Compound & Space group & Case & Theory & Remark & Result & lab value \\
\hline
tungsten dioxide & No. 194 & - & LDA & - & cell volume per atom 11 A^3/atom & WO2 (P21/c): volume 11.09 Å³/atom (diffraction) \\
Al$_{5}$Ga$_{2}$As$_{7}$ & No. 5 & - & PBEsol & - & lattice parameter along the a axis 12.72 Å; unit-cell parameter b 5.686 Å; lattice parameter c 8.992 Å; density ρ 4.122 g/cm³; mean nearest-neighbour (NN) spacing 2.461 Å; lattice parameter β (conventional cell) 98.13 deg & - \\
Hf$_{2}$Ag$_{2}$O$_{5}$ & No. 123 & on the lattice of Na2Hf2O5 & PBE & - & computed electronic band gap 0.0 eV & - \\
1T-HfSe2 & P-3m1 & -0.8% uniaxial strain along [11-20] & PET-MAD-S 1.6+D3(BJ) (machine-learned potential) & - & frequency of the lowest Γ-point optical mode (negative values denote imaginary frequencies) 111.7 cm⁻¹ & - \\
Sn2GeSiO8 & Pm & -1.5% biaxial strain in the (001) plane & HSE06@PBE & - & computed electronic band gap 3.5 eV & - \\
Sc3InBN5 & R3m & - & PBE & - & m$_{h}$* (harmonic average over directions) 0.646 m_0 & - \\
RbK5S6 & Amm2, No. 38 & - & PET-OMAD-S (machine-learned potential) & without LO-TO splitting & highest phonon wavenumber at q = 0 (without LO–TO splitting) 475 cm⁻¹ & - \\
wurtzite indium antimonide & - & - & PET-MAD-S 1.6+D3(BJ) (machine-learned potential) & - & cell volume per atom 34 A^3/atom & InSb (F-43m): volume 33.98 Å³/atom (diffraction) \\
Al$_{4}$NPSb$_{2}$ & No. 160 & at 2 GPa & PBE & - & DOS within ~0.2 eV of E$_{F}$ 0.147 states/eV per atom & - \\
ZrNbO4 & P4/mmm & - & MACE-MPA-0 (machine-learned potential) & - & cell volume per atom 11 A^3/atom & - \\
CoFeB & No. 38 & +3% uniaxial strain along [100], other dimensions held & PBE & - & total magnetic moment per atom 1.0 μB/atom & - \\
perovskite-type rubidium niobate & No. 38 & +2% biaxial strain in the (001) plane & HSE06@PBE & - & computed electronic band gap 4.0 eV & - \\
ordered Si$_{0.5}$Ge$_{0.5}$ & No. 51 & -0.5% biaxial strain in the (001) plane & GFN1-xTB (tight binding) & - & cell volume per atom 23 A^3/atom & - \\
ScGe$_{2}$TaO$_{6}$ & No. 225 & - & vdW-DF-C09 & - & cell volume per atom 13 A^3/atom & - \\
SnAgLi$_{2}$ & No. 216 & - & RPBE & - & frequency of the lowest Γ-point optical mode (negative values denote imaginary frequencies) 117.1 cm⁻¹ & - \\
NiFe$_{7}$B$_{4}$ & No. 38 & at 10 GPa & PBE & - & DOS within ~0.4 eV of E$_{F}$ 0.782 states/eV per atom; spin polarisation near the Fermi level -13.17 %; maximum spin magnetic moment on a single atom 1.919 Bohr magnetons & - \\
AlFeLa$_{2}$O$_{6}$ & No. 123 & at 5 GPa & BLYP & - & DOS within ~0.2 eV of E$_{F}$ 0.249 states/eV per atom; spin polarisation near the Fermi level -57.91 % & - \\
cuprous chromite & No. 12 & +2.4% uniaxial strain along [001], other dimensions held & r2SCAN & - & conduction-band effective mass 0.85 m_0 & - \\
NiPdGe$_{2}$ & No. 31 & +1.2% biaxial strain in the (001) plane & SevenNet-0 (machine-learned potential) & - & cell volume per atom 15 A^3/atom & - \\
tetragonal Na4AsBr & No. 139 & biaxially strained by -3% in the (001) plane, cell otherwise fixed & LDA & without LO-TO splitting & highest phonon wavenumber at q = 0 (without LO–TO splitting) 242 cm⁻¹ & - \\
AgLuPF & No. 160 & - & MS2 & - & conduction-band effective mass 1.09 m_0 & - \\
ordered W$_{0.5}$Mo$_{0.5}$Se$_{2}$ & - & freestanding sheet, +1.2% biaxial strain in its plane & PBEsol & - & E$_{vac}$ − E$_{VBM}$ 5.3 eV & - \\
Heusler FeCo$_{2}$Si & - & - & PBE & - & average band velocity magnitude at E$_{F}$ 2.859 10⁵ m/s; maximum spin magnetic moment on a single atom 2.767 Bohr magnetons & ordered moment 2.6 μB (L2_1 full Heusler, for Fe, 300 K, XMCD at L2) \\
BaSrMn2O6 & P-6m2 & spins ferromagnetic & PBEsol & - & maximum spin magnetic moment on a single atom 2.668 Bohr magnetons & - \\
LaOCl & P4/nmm & - & HSE06 & - & computed direct band gap 5.592 eV & - \\
Mg4SSeTe2 & P1 & - & r²SCAN+D4 & doubtful: it includes the strain energy of another functional's geometry & energy relative to the Pm ordering with 46% unlike pairs -9.992 meV per atom & - \\
Ti$_{3}$SrBa$_{2}$O$_{9}$ & No. 99 & +2.4% biaxial strain in the (001) plane & PBEsol & - & lattice parameter along the a axis 4.040 Å; lattice parameter c 11.74 Å; density ρ 5.635 g/cm³; mean nearest-neighbour (NN) spacing 2.119 Å; shortest Ti–neighbor distance in the first coordination shell 1.848 Å; first-shell Ti bond distance (max.) 2.062 Å & - \\
ordered ZnS$_{0.5}$Se$_{0.5}$ & No. 156 & -0.75% uniaxial strain along [0001] & TASK & - & computed direct band gap 3.233 eV & - \\
chromium tantalate & No. 109 & +0.8% biaxial strain in the (110) plane & vdW-DF-C09 & - & total magnetic moment per atom 0.5 μB/atom & - \\
titanium orthosilicate & No. 51 & - & r2SCAN & - & cell volume per atom 20 A^3/atom & - \\
Ni5Ge3 & C2/c & - & PET-OMAD-S (machine-learned potential) & - & cell volume per atom 12 A^3/atom & - \\
Ge3N4 & P31c & -0.8% biaxial strain in the (0001) plane & r2SCAN & without LO-TO splitting & highest phonon wavenumber at q = 0 (without LO–TO splitting) 909 cm⁻¹ & unstrained Ge3N4 (Fd-3m): highest zone-centre phonon 854 cm⁻¹ (polycrystal, Raman) \\